Simulation summary

PBEsol run on W3Ta2 in P4/mmm, substitutional Ti impurity at the W site (site 3 of 4), 1 out of 24 finished: energy of substitution = 0.12 eV
PET-OMAD-S (machine-learned potential) run on Nb5TaAsP5 in P1, substitutional Pb impurity at the As site, 1 out of 4 finished: energy of substitution = 3.17 eV
PBEsol run on GaPt7Ca2P3 in F222, substitutional S impurity at the P site (4-fold site), 1 out of 12 (remark: doubtful: it relaxed to a cell whose proportions differ from the given one's by over 8%) finished: energy of substitution = 0.19 eV
PET-MAD-S 1.6 (machine-learned potential) run on Pb4GeTe5 in I4 (remark: without LO-TO splitting) finished: top zone-centre optical mode = 142 cm^-1
PBEsol run on Zn2SSe in Pmm2, neutral Zn-on-S antisite (site 1 of 3), simulation box of 24 atoms finished: calculated largest energy gap near the Fermi level = 1.111 eV, calculated electronic gap between occupied and empty levels = 0.000 eV
r2SCAN run on GaZn2Au in P4/mmm finished: unit cell dimension a = 3.508 Å, lattice parameter c = 5.180 Å, mass per unit volume = 10.36 g/cm^3, mean nearest-neighbour distance = 2.587 Å, shortest interatomic contact = 2.584 Å
r2SCAN run on BiAu2In in Pm, neutral In vacancy, simulation box of 24 atoms finished: electronic density of states near the Fermi level (within about 0.4 eV) = 0.400 states/eV per atom
MS1 run on ScAsTe in Pnma, (010) facet, t_film = 9.7 Å finished: work function φ = 4.53 eV
r2SCAN run on Ga6Fe6Sc in C2/m, substitutional Al impurity at the Ga site (site 2 of 3), 1 out of 12 finished: electronic density of states near the Fermi level (within about 0.4 eV) = 0.467 states/eV per atom, near-EF spin polarization = 0.19 %, net μ_spin per cell = 25.71 μB, largest local magnetic moment (spin contribution) = 2.449 μB
r2SCAN+rVV10 run on MoZnO4 in P2/c, substitutional Mn impurity at the Mo site, 1 out of 4 finished: net μ_spin per cell = 1 μB, largest local magnetic moment (spin contribution) = 1.144 μB
HSE06 run on NiY2Ge3 in P6/mmm, neutral Ge vacancy, 24-site supercell, all Δμ = 0 relative to the elemental phases (remark: doubtful: it includes the strain energy of another functional's geometry) finished: E_f = 2.01 eV
HSE06 run on Ta3CN2 in P-6m2, substitutional S impurity at the N site (site 1 of 2), 1 out of 16 (remark: doubtful: it includes the strain energy of another functional's geometry) finished: energy of substitution = 1.40 eV
PBEsol run on Al3Ga3In2P8 in Pm, substitutional Ti impurity at the Al site (site 2 of 3), 1 out of 6 finished: energy of substitution = 0.89 eV
r2SCAN run on Pd2Ti3 in P4/mmm, (110) facet, t_film = 4.0 Å finished: calculated band gap = 0.00 eV
LDA run on Ti6NO in P-31c, (10-11) facet, t_film = 8.0 Å (remark: doubtful: it includes the strain energy of another functional's geometry) finished: specific surface energy = 2.66 J/m2
WC run on SnWV in I4/mmm, (110) facet, t_film = 4.5 Å finished: work function φ = 4.43 eV
PBEsol run on VLiSe2 in R3m, (11-20) facet, t_film = 10.1 Å finished: calculated band gap = 0.43 eV
HSE06 run on GeTe2 in P-3m1 finished: electronic density of states near the Fermi level (within about 0.4 eV) = 0.500 states/eV per atom
HSE06 run on SrYAl4 in F-43m finished: electronic density of states near the Fermi level (within about 0.4 eV) = 0.438 states/eV per atom
CAM-B3LYP run on Al4GaB3N8 in Cm finished: calculated largest energy gap near the Fermi level = 8.888 eV, calculated electronic gap between occupied and empty levels = 8.888 eV
HSE06 run on Cd3B2O6 in P-1 finished: calculated largest energy gap near the Fermi level = 3.329 eV, calculated electronic gap between occupied and empty levels = 3.329 eV
PET-OMAD-S (machine-learned potential) run on In4B4P2Sb5As in Fmm2 finished: GH = 30.85 GPa, E_VRH = 81.04 GPa, highest zone-center phonon frequency of the computed cell = 540.2 cm^-1, ΔH_mix relative to In2B2PSb3 (P-4m2) and In2B2PAs3 (P-4m2) = -0.357 meV per atom, isotropic Poisson ratio (VRH) = 0.313, empirical-model Hv = 4.659 GPa
HSE06 run on BiAgSrSe3 in P21/m finished: E_form = -0.94 eV/atom
HSE06 run on Pt4RhV5 in P4/mmm finished: electronic density of states near the Fermi level (within about 0.2 eV) = 0.560 states/eV per atom
r2SCAN+rVV10 run on Cu11Sb3 in Pm, Co substituting for Cu (site 6 of 6), 1 in 22 (remark: doubtful: it includes the strain energy of another functional's geometry) finished: energy of substitution = 0.52 eV
r2SCANh run on CuSiO3 in Pmma, substitutional Ag impurity at the Cu site, 1 out of 8 (remark: not the ground state; doubtful) finished: calculated largest energy gap near the Fermi level = 2.122 eV, calculated electronic gap between occupied and empty levels = 2.122 eV, net μ_spin per cell = 4 μB, largest local magnetic moment (spin contribution) = 0.737 μB; vs measured: undoped CuSiO3 (dehydrated dioptase, R-3): band gap 3.52 eV (powder, 300 K, UV-VIS reflectance)
HSE06 run on Ni2YMgSi2 in P-3m1, (10-10) facet, t_film = 13.9 Å (remark: doubtful: it includes the strain energy of another functional's geometry) finished: specific surface energy = 2.02 J/m2
AM05 run on Sn4Pt3 in R-3m (remark: doubtful: it includes the strain energy of another functional's geometry) finished: E_form = -0.54 eV/atom
BEEF-vdW run on Cu3SbTe4 in Pmn21 finished: electronic density of states near the Fermi level (within about 0.4 eV) = 0.422 states/eV per atom
r2SCAN run on Ag5Pb2O6 in P-31m, neutral Ag vacancy (6-fold site), 26-atom cell finished: average outward displacement of the defect's nearest neighbors = 0.089 Å, largest host-atom relaxation distance = 0.089 Å
SG4 run on GaTi3N in P4/mbm, (100) facet, t_film = 11.3 Å (remark: doubtful: it includes the strain energy of another functional's geometry) finished: specific surface energy = 2.37 J/m2
r2SCAN run on GaHgSbTe in R3m, (11-20) facet, t_film = 8.9 Å finished: specific surface energy = 0.29 J/m2